Compound; Symmetry; Case; Theory; Remark; Result; lab value
monoclinic Ba2Fe2Rh2As3P; C2, no. 5; -; r²SCAN; -; volume 20 Å³ per atom; -
hexagonal Hf2GaN; P63/mmc, no. 194; +1.5% uniaxial strain along [1-100], other dimensions held; r²SCAN; -; calculated band gap 0.0 eV; -
tetragonal YSc2InN4; P4mm, no. 99; -; DFT-LDA; -; hole mass (harmonic mean over directions) 0.372 m_e; -
monoclinic HfZrS2Se2; Cm, no. 8; +1% uniaxial strain along [010]; MN12-SX; -; calculated band gap 1.5 eV; -
trigonal ordered SnSe1.5Te0.5; P3m1, no. 156; -; HSEsol; -; density of states within about 0.2 eV of the Fermi level 0.098 states/eV per atom; -
monoclinic Ca2ZnNiRu; Cm, no. 8; -; r²SCAN; -; "density of states within about 0.4 eV of the Fermi level 0.480 states/eV per atom; spin polarisation near the Fermi level -9.03 %; highest zone-centre vibration of the computed cell 229.4 cm⁻¹; largest spin moment on one atom 0.636 μB; energy of mixing from Ca2ZnNi2 and Ca2ZnRu2 in the Immm structure 30.8 meV/atom"; -
hexagonal La2PtRhP2; P-6m2, no. 187; -; r²SCAN; -; "resistivity from phonons at 300 K (in the basal plane) 23.27 μΩ cm; resistivity from phonons at 300 K (along c) 691.3 μΩ cm; electron-phonon coupling constant λ 0.365; electrons' mean free path at 300 K 7.826 nm"; -
triclinic Hf4Pt4Zn3Hg; P-1, no. 2; -; MACE-MPA-0 (machine-learned potential); -; "shear modulus (Hill average) 57.21 GPa; Young's modulus (Hill average) 154.1 GPa; highest zone-centre vibration of the computed cell 212.3 cm⁻¹; Poisson's ratio (Hill average) 0.346; longitudinal speed of sound in a polycrystal 4.056 km/s; transverse speed of sound in a polycrystal 1.967 km/s"; -
orthorhombic La2Co4B2SiGe; Amm2, no. 38; -; SOGGA; -; volume 14 Å³ per atom; -
tetragonal Hf2PdH2; I4/mmm, no. 139; -; r²SCAN; -; formation energy -0.6 eV per atom; -
cubic Y6SnSiC2; Fm-3m, no. 225; -; MACE-MPA-0 (machine-learned potential); -; "longitudinal speed of sound in a polycrystal 5.681 km/s; transverse speed of sound in a polycrystal 3.420 km/s; elastic Debye temperature 396.7 K"; -
Ru5Pb3; Cmmm; -; r²SCAN; -; volume 17 Å³ per atom; -
tetragonal Na2CdI4; I-42m, no. 121; -; PET-OMat-S (machine-learned potential); -; "elastic constant C44 2.04 GPa; Poisson's ratio (Hill average) 0.365; longitudinal speed of sound in a polycrystal 1.386 km/s; transverse speed of sound in a polycrystal 0.638 km/s; elastic Debye temperature 58.27 K"; -
Ca2Si; Fm-3m; +4.5% uniaxial strain along [001], other dimensions held; PET-MAD-S 1.6 (machine-learned potential); -; "energy relative to the unstrained cell 16.74 meV/atom; uniaxial stress, positive in tension 3.820 GPa"; -
half-Heusler MgPdSb; F-43m, no. 216; -; r²SCAN+SOC; -; formation energy -0.7 eV per atom; -
rhombohedral CdGaPSe; R3m, no. 160; -; PET-MAD-S 1.6 (machine-learned potential); without LO-TO splitting; highest zone-center phonon 321 cm⁻¹; -
γ′-trinickel aluminide; Pm-3m, no. 221; +1.2% biaxial strain in the (110) plane; HISS; without LO-TO splitting; highest zone-center phonon 337 cm⁻¹; -
monoclinic BaZrAsPO8; Cm, no. 8; -; HSE; -; calculated band gap 6.0 eV; -
trigonal AcCuSeO6; P312, no. 149; on the lattice of AcCuTeO6; r²SCANh; -; calculated band gap 2.0 eV; -
L12 NbIr3; -; at 2 GPa; HSE12; -; volume 14 Å³ per atom; NbIr3 (Pm-3m) at ambient pressure: volume 14.72 Å³/atom (diffraction)
rhombohedral ordered Ca0.2Sr0.8; R-3m, no. 166; on the lattice of BaSr4; GGA-PBEsol; -; "density of states within about 0.2 eV of the Fermi level 1.488 states/eV per atom; Drude plasma energy (mean over directions) 1.823 eV; Drude plasma energy (in the basal plane) 1.740 eV; Drude plasma energy (along c) 1.980 eV; resistivity times mean free path, ρλ (mean over directions) 42.91 10⁻¹⁶ Ω m²; resistivity times mean free path, ρλ (in the basal plane) 47.51 10⁻¹⁶ Ω m²"; -
Al3BAs3Sb; P3m1; -; r²SCAN; doubtful: differences from other cells or methods may come from unequal k-meshes, smearings or other settings; lowest optical phonon at the zone centre (negative if imaginary) 50.44 cm⁻¹; -
hexagonal diamond silicon; P63/mmc, no. 194; -; GGA-PBEsol; without LO-TO splitting; highest zone-center phonon 503 cm⁻¹; highest zone-centre phonon 516 cm⁻¹ (4-layer polytype, powder, Raman at room temperature)
monoclinic Hg3Sb2AsP3; Cm, no. 8; -; rVV10; -; formation energy 0.1 eV per atom; -